First-principles data

Compound	Space group	System	Theory	Remark	Result	experimental value
Zr3C2	P-3m1	(11-20)-plane biaxial strain: +1.5%	r2SCAN meta-GGA	-	out-of-plane strain normal to (11-20) -0.690 %	-
Sn2S3Te	C2/m	-	HSE06+D3(BJ)	-	largest normal-mode wavenumber at the simulation cell's Brillouin-zone center 322.1 cm⁻¹	-
VPd6In	P4/mmm	-	HSE06 hybrid DFT	doubtful: it includes the strain energy of another functional's geometry	formation energy -0.54 eV atom⁻¹	-
Al3AgLa2CaGe2	Amm2	-	PET-OMat-S (machine-learned potential)	without LO-TO splitting	ω_max(Γ) 250 cm⁻¹	-
WTiSi2C4	P3m1	-	r2SCAN meta-GGA	-	formation energy -0.05 eV atom⁻¹	-
BaCaAg2Sn2	Imm2	-2.25% biaxial strain in the (100) plane	r2SCAN meta-GGA	-	atomic volume 26.8 Å^3/atom	-
Rh4ZrHf	F-43m	-	HSE06 hybrid DFT	without LO-TO splitting	ω_max(Γ) 314 cm⁻¹	-
SnSiO4	I-4	+3% biaxial strain in the (001) plane	r2SCAN meta-GGA	-	atomic volume 18.5 Å^3/atom	-
IrWGe	F-43m	-	DFT (PBEsol)	without LO-TO splitting	ω_max(Γ) 217 cm⁻¹	-
HgSrO2	P6_3/mmc	-	MACE-MPA-0 (machine-learned potential)	-	formation energy -1.83 eV atom⁻¹	-
In3Ca	Pm-3m	-	HSE06 hybrid DFT	-	N(E) within ~0.2 eV of EF 0.433 states/eV per atom; Voigt–Reuss–Hill shear modulus 21.68 GPa; aggregate Young's modulus Y (VRH) 54.87 GPa; c11 62.34 GPa; c12 27.26 GPa; c44 24.99 GPa	-
AlAgSiS4	I-4	-	SG4	-	computed VBM–CBM gap 2.46 eV	-
MgGeAs2	I-42d	at 2 GPa	PET-MAD-S 1.6+D3(BJ) (machine-learned potential)	-	frequency of the lowest Γ-point optical mode (negative values denote imaginary frequencies) 73.19 cm⁻¹	-
ZnLiRbF6	P312	uniaxial [0001] strain of -1.5%	LAK	doubtful: the average over energy may be far from the value at the Fermi level itself, and can even change the other way	N(E) within ~0.2 eV of EF 1.129 states/eV per atom	-
CrB3	R-3m	in the ReB3 lattice	SevenNet-0 (machine-learned potential)	doubtful: it relaxed to a cell whose proportions differ from the given one's by over 8%; without LO-TO splitting	ω_max(Γ) 952 cm⁻¹	-
Co2Ir2Sb4TeSe3	P1	-	MS2	doubtful: it includes the strain energy of another functional's geometry	E_mix (ref. Ir4Sb4TeSe3 and Co4Sb4TeSe3, both R3) 3.929 meV/atom	-
BaCsSb	P4/nmm	-	DFT-LDA	-	computed minimum direct band gap 0.954 eV	-
CoIrMoW	Pmmm	(001)-plane biaxial strain: +2.4%	PET-OMat-S (machine-learned potential)	-	frequency of the lowest Γ-point optical mode (negative values denote imaginary frequencies) 113.2 cm⁻¹	-
CdK2SiTe4	I-42m	-	BEEF-vdW	-	formation energy -0.63 eV atom⁻¹	-
α-germanium selenide	Pnma	(001)-plane biaxial strain: -1.5%	BEEF-vdW	-	atomic volume 25.9 Å^3/atom	unstrained GeSe (Pnma): volume 22.91 Å³/atom (diffraction)
ZnBeSi2As4	I-42m	-	PET-OMAD-S (machine-learned potential)	-	frequency of the lowest Γ-point optical mode (negative values denote imaginary frequencies) 92.13 cm⁻¹; mean phonon thermal conductivity κph at a temperature of 300 K 34.52 W/mK; phonon thermal conductivity perpendicular to the c-axis at 300 K 36.30 W/mK; lattice thermal conductivity in the c direction at 300 K 30.97 W/mK; directionally averaged lattice thermal conductivity at 300 K without isotope scattering 36.12 W/mK	-
Ag2HgGeS4	I-42m	-1% biaxial strain in the (001) plane	r2SCAN meta-GGA	-	frequency of the lowest Γ-point optical mode (negative values denote imaginary frequencies) 21.69 cm⁻¹	-
ZnIrHfMg	F-43m	-	HSE06 hybrid DFT	-	c44 83.84 GPa; Poisson's ratio from the Hill-averaged bulk and shear moduli 0.333; isotropic aggregate VP 4.300 km s⁻¹; shear sound speed (polycrystalline) 2.150 km s⁻¹; θD^el 281.4 K	-
Zn3CdMg2S6	P3m1	-	HSE06 hybrid DFT	-	computed minimum direct band gap 1.944 eV	-